DFT results

[vdW-DF2] CsRhSe₂ (space group P3̄m1, #164): atomic volume = 28.8 Å3/atom
[BEEF-vdW] Y₄ScAs₅ (space group I4/m, #87): electronic DOS in a window of about ±0.4 eV centered on the Fermi energy = 0.121 states/eV per atom
[PBEsol] La6P5S (space group C2/m), neutral P vacancy (site 2 of 3), 36-atom cell: electronic DOS in a window of about ±0.4 eV centered on the Fermi energy = 0.347 states/eV per atom
[PET-OMat-S (machine-learned potential)] Au₄In₃Sb (space group Cm, #8) (remark: doubtful: the cell and its end members may not have kept one structure): AuSb–AuIn mixing energy (P21/m endmembers as reference) = 7.047 meV per atom
[rVV10] SbSeCl (space group C2/m), sheet, 4 layers: electron affinity (EA) = 5.26 eV
[SevenNet-l3i5 (machine-learned potential)] Cs₂ZrCl₆ (space group Fm3̄m, #225): atomic volume = 34.6 Å3/atom [observed: volume 31.31 Å³/atom (diffraction)]
[r2SCAN+SOC] Ta₇In (space group Cmmm, #65), substitutional Hg impurity at the In site (Hg(In)), x_Hg = 16.7%: electronic DOS in a window of about ±0.4 eV centered on the Fermi energy = 0.831 states/eV per atom
[HSE06+D3(BJ)] AtBr₃ (space group Cmc2₁, #36) (remark: doubtful: it relaxed to a cell whose proportions differ from the given one's by over 8%): bulk modulus = 10 GPa
[r²SCAN] Ba₃Sr₃Sn₂PbGe₃ (space group C2, #5): formation energy from the elements = -0.73 eV per atom
[PBEsol] Ni₄InSb (space group Cmcm, #63): electronic DOS in a window of about ±0.4 eV centered on the Fermi energy = 0.654 states/eV per atom
[r2SCAN+SOC] Ag₂Te₂O₇ (space group Imma, #74), substitutional vanadium impurity at the Te site (site 2 of 2), 1 of 8 replaced (remark: doubtful: it includes the strain energy of another functional's geometry): substitution energy = -5.11 eV
[r²SCAN] RuPt₁₂Pd₃ (space group P4/mmm, #123), substitutional Ag impurity at the Pt site (Ag(Pt)) (site 4 of 5), 1 of 24 replaced: substitution energy = 0.41 eV